Co3Fe13 (210) surface (P4/mmm, No. 123)
functional: r²SCAN
surface energy per unit area: 2.7 J m-2

Co5Ti (Cmmm, No. 65), compare: mixture
functional: RPBE against the same mixture relaxed again
RPBE formation energy with respect to the mixture of competing phases: -10 meV/atom

Co2Hf3Si3 (Cmcm, No. 63)
functional: r²SCAN
remark: the magnetic order is undecided
max. atomic moment: 0.67 μB
saturation magnetisation μ_0M_s: 0.13 T
absolute spin polarisation at the Fermi level: 24 %
E(lowest non-FM order) − E(FM): 1 meV per magnetic atom

SrGa2Se4 (Cccm)
functional: r²SCAN
cell volume per atom: 27 Å³ per atom

CdMgO2 (R-3m, No. 166)
functional: AFQMC on cohesion (against r2SCAN)
auxiliary-field quantum Monte Carlo correction to the cohesive energy: -0.04 eV per atom

Zn2GeSiAs4 (I-4, No. 82)
functional: the RPA on the bulk modulus (on r2SCAN's orbitals)
RPA bulk modulus: 74.8 GPa

IrOs3Sc2 (P63/mmc, No. 194)
functional: r²SCAN
net spin moment: 0.0 μB/atom

Na2Sn2O3 (I213)
functional: HSE06
calculated band gap Eg: 0.5 eV

testibiopalladite (PdSbTe)
functional: r²SCAN
cell volume per atom: 24 Å³ per atom
observed: volume = 23.27 Å³/atom (diffraction)

Mn6Si2B (P-62m, No. 189)
functional: r²SCAN
net spin moment: 2.0 μB/atom

Ba2TeCl2 (Pnma)
functional: r²SCAN
density: 4.36 g/cm3
energy relative to competing phases: 130 meV/atom
cohesive energy per atom: 4.28 eV per atom

ZnHg3Te4 (001) surface (I-42m, No. 121)
functional: r²SCAN
surface energy per unit area: 0.2 J m-2

Ba2CuMn2F14 (C2/c)
functional: the RPA on the spins' coupling (on r2SCAN+U's orbitals)
remark: too small to rank the orders
energy of antiparallel relative to parallel spins in the random phase approximation: -3 meV per magnetic atom

Ca2ZnGe3 (Fddd), (112) surface
functional: r²SCAN
electron work function: 3.9 eV

MgAg2SiSe4 (I-42m, No. 121)
functional: r2SCAN+rVV10
calculated band gap Eg: 1.2 eV

diamond-cubic Ge (Fd-3m)
functional: r²SCAN
cell volume per atom: 23 Å³ per atom
observed: volume = 22.63 Å³/atom (298 K, diffraction)

NiCuCa2N2 (Pmmm, No. 47)
functional: r²SCAN
bulk modulus K: 110 GPa

Zn5SeS4 (I-4m2, No. 119)
functional: r²SCAN
cell volume per atom: 20 Å³ per atom

NiAs-type titanium monoarsenide (10-10) surface
functional: r2SCAN+rVV10
surface energy per unit area: 1.5 J m-2

Co2Sc5 (C2/c, No. 15)
functional: r²SCAN
bulk modulus K: 75 GPa

CoScCl (P-3m1)
functional: r2SCAN+rVV10
cell volume per atom: 19 Å³ per atom

Fe7Mn6 (201) surface (C2/m, No. 12)
functional: r²SCAN
surface energy per unit area: 2.1 J m-2

AsTeSe2 (P1)
functional: HSE06
calculated band gap Eg: 1.7 eV

Mo2VO6 (P42/mnm, No. 136)
functional: the RPA on the volume (on r2SCAN's orbitals)
RPA atomic volume: 10.90 Å³ per atom